Calculated properties

| Crystal | Space group | System | Method | Remark | Result | measured |
|---|---|---|---|---|---|---|
| monoclinic Mg2Si2P3As | C2, #5 | sulfur replacing phosphorus (S_P) (site 1 of 2), 4.17% S doping | DFT (r2SCAN) | - | lattice constant a 11.74 Å; lattice constant b 5.749 Å; lattice constant c 5.794 Å; mean distance from the doped site to its 4 nearest neighbours 2.453 Å; change in volume per atom -0.289 % | - |
| orthorhombic ditungsten carbide | - | molybdenum replacing tungsten (Mo_W), substituted fraction x = 1/16 | DFT (r2SCAN) | - | lattice constant a 4.722 Å; lattice constant b 6.075 Å; lattice constant c 5.203 Å; mean distance from the doped site to its 3 nearest neighbours 2.115 Å; change in volume per atom -0.016 % | - |
| orthorhombic Al2MnWO8 | Cmmm, #65 | - | DFT (r2SCAN) | - | lattice constant a 6.215 Å; lattice constant b 6.473 Å; lattice constant c 5.727 Å | - |
| YbRh2Si2 | I4/mmm | Pd substituting for Rh, 1 in 10 | DFT (r2SCAN) | - | lattice constant a 4.038 Å; mean distance from the doped site to its 4 nearest neighbours 2.434 Å; change in volume per atom 0.276 % | - |
| Cu2ZnSiSe2Te2 | Fmm2 | - | DFT (r2SCAN) | - | lattice constant a 8.096 Å; lattice constant b 8.220 Å; lattice constant c 11.45 Å | - |
| hexagonal ScCo6Ge6 | P6/mmm, #191 | - | DFT (r2SCAN) | - | lattice constant a 5.001 Å; lattice constant c 7.690 Å; density 8.317 g/cm³; mean distance to the nearest neighbour 2.429 Å; shortest distance between two atoms 2.404 Å | a = 5.056, c = 7.799 Å (HfFe6Ge6 type) |
| BaFe4Sb12 | Im-3 | Zn substituting for Fe, 1 in 8 | DFT (PBEsol) | - | lattice constant a 9.146 Å; mean distance from the doped site to its 6 nearest neighbours 2.723 Å; change in volume per atom 1.431 % | - |
| WMo2Cr | P4mm | - | DFT (r2SCAN) | - | lattice constant a 3.088 Å; lattice constant c 6.167 Å; density 12.08 g/cm³; mean distance to the nearest neighbour 2.654 Å; shortest distance between two atoms 2.638 Å | - |
| LiAuP2 | C2/m | - | DFT (r2SCAN) | - | lattice constant a 9.249 Å; lattice constant b 3.263 Å; lattice constant c 5.657 Å | - |
| monoclinic Ga3Al2P2As3 | Cm, #8 | nitrogen replacing phosphorus (N_P) (site 1 of 2), substituted fraction x = 1/6 | DFT (r2SCAN) | - | lattice constant a 12.94 Å; lattice constant b 3.903 Å; lattice constant c 9.546 Å; mean distance from the doped site to its 4 nearest neighbours 2.035 Å; change in volume per atom -3.763 % | - |
| SnTe | Pnma | - | r2SCAN+rVV10 | - | lattice constant a 12.24 Å; lattice constant b 4.420 Å; lattice constant c 4.772 Å; density 6.338 g/cm³; mean distance to the nearest neighbour 2.947 Å; mean spacing of the layers 6.120 Å | SnTe (Fm-3m): density 6.48 g/cm³ |
| monoclinic CsPdTe | C2/m, #12 | - | DFT (r2SCAN) | - | lattice constant a 14.35 Å; lattice constant b 4.677 Å; lattice constant c 6.880 Å | - |
| rhombohedral CdCr2SnO6 | R3, #146 | gallium replacing cadmium (Ga_Cd), substituted fraction x = 1/4 | DFT (r2SCAN) | - | lattice constant a 5.246 Å; lattice constant c 13.89 Å; mean distance from the doped site to its 6 nearest neighbours 2.079 Å; change in volume per atom -0.681 % | - |
| fluorite-type PtAl2 | Fm-3m | Hg substituting for Al, 1 in 16 | DFT (r2SCAN) | - | lattice constant a 5.939 Å; mean distance from the doped site to its 4 nearest neighbours 2.693 Å; change in volume per atom 1.957 % | - |
| monoclinic Ir4Ni | C2/m, #12 | manganese replacing iridium (Mn_Ir), substituted fraction x = 1/24 | DFT (PBEsol) | - | lattice constant a 8.434 Å; lattice constant b 3.759 Å; lattice constant c 5.960 Å; mean distance from the doped site to its 12 nearest neighbours 2.640 Å; change in volume per atom -0.571 % | - |
| monoclinic ordered NbAs0.5P0.5 | C2, #5 | - | DFT (r2SCAN) | - | lattice constant a 4.809 Å; lattice constant b 11.63 Å; lattice constant c 7.585 Å | - |
| tetragonal Sr2CaInN | P4/mmm, #123 | lead replacing strontium (Pb_Sr), substituted fraction x = 1/16 | DFT (r2SCAN) | - | lattice constant a 5.318 Å; lattice constant c 4.836 Å; mean distance from the doped site to its 2 nearest neighbours 2.815 Å; change in volume per atom -1.209 % | - |
| tetragonal La2Ni2GeSi | P4mm, #99 | arsenic replacing silicon (As_Si), substituted fraction x = 1/4 | DFT (r2SCAN) | - | lattice constant a 4.249 Å; lattice constant c 6.863 Å; mean distance from the doped site to its 4 nearest neighbours 2.592 Å; change in volume per atom 0.507 % | - |
| tetragonal Ni6Zn2N | P4/mmm, #123 | magnesium replacing zinc (Mg_Zn), substituted fraction x = 1/8 | DFT (r2SCAN) | - | lattice constant a 3.693 Å; lattice constant c 7.045 Å; mean distance from the doped site to its 12 nearest neighbours 2.611 Å; change in volume per atom 0.611 % | - |
| tetragonal Ti4IrCo | P4/mmm, #123 | hafnium replacing titanium (Hf_Ti) (next to 4 Co, 1 Ir and 9 Ti), substituted fraction x = 1/16 | DFT (r2SCAN) | - | lattice constant a 3.044 Å; lattice constant c 9.756 Å; mean distance from the doped site to its 14 nearest neighbours 2.900 Å; change in volume per atom 1.449 % | - |
| rhombohedral Ga7P3As4 | R3, #146 | cadmium replacing gallium (Cd_Ga) (site 3 of 3), substituted fraction x = 1/14 | DFT (r2SCAN) | - | lattice constant a 10.45 Å; lattice constant c 9.742 Å; mean distance from the doped site to its 4 nearest neighbours 2.576 Å; change in volume per atom 1.341 % | - |
| InSb (indium antimonide) | - | (110)-oriented film, thickness ≈ 8 Å | DFT (PBEsol) | - | lattice constant a 4.634 Å; lattice constant b 11.26 Å; mean distance to the nearest neighbour 2.812 Å; height between the outermost atoms 7.337 Å | - |
| orthorhombic Mg2InBi | Pmmn, #59 | mercury replacing indium (Hg_In), substituted fraction x = 1/8 | DFT (r2SCAN) | doubtful: the cells may differ in a second way, such as a distortion that only some of them made, so their differences needn't come from the stated change | lattice constant a 5.319 Å; lattice constant b 7.136 Å; lattice constant c 5.274 Å; mean distance from the doped site to its 12 nearest neighbours 3.302 Å | - |
| orthorhombic Sr3In2P4 | Pnnm, #58 | - | hybrid DFT (HSE06) | - | lattice constant a 6.940 Å; lattice constant b 16.30 Å; lattice constant c 4.294 Å | a = 6.828 Å (crystal structure determination, on the paper's own axes) |